First-principles data

* Zr2SiAsSe2 in P-4m2: r²SCAN+rVV10 bulk modulus K 109 GPa
* Ag3 Al4 Cu1 La2 in #115: r2SCAN meta-GGA bulk modulus K 84 GPa
* Au1 Fe2 Rh1 in #123: r2SCAN meta-GGA bulk modulus K 188 GPa
* Au1 Cr1 S2 in #166: r2SCAN meta-GGA bulk modulus K 88 GPa
* Ba1 Li1 Sb1 in #194: r²SCAN+rVV10 bulk modulus K 34 GPa
* Eu2 O3 in #12: r2SCAN meta-GGA bulk modulus K 122 GPa [measured: bulk modulus 140 GPa (powder, pressure-volume equation of state)]
* Al1 Ba1 Ga1 S4 in #125: r²SCAN+rVV10 bulk modulus K 38 GPa
* ordered WSe0.5S1.5 in #187: r²SCAN+rVV10 bulk modulus K 58 GPa
* Br3 Nb1 Se1 in #13: r²SCAN+rVV10 bulk modulus K 17 GPa
* Ga2 S1 Se2 in #9: r2SCAN meta-GGA bulk modulus K 34 GPa
* P4 Pd4 Ti5 in #87: r2SCAN meta-GGA bulk modulus K 176 GPa
* As3 Ba3 Ga1 in #62: r²SCAN+rVV10 bulk modulus K 41 GPa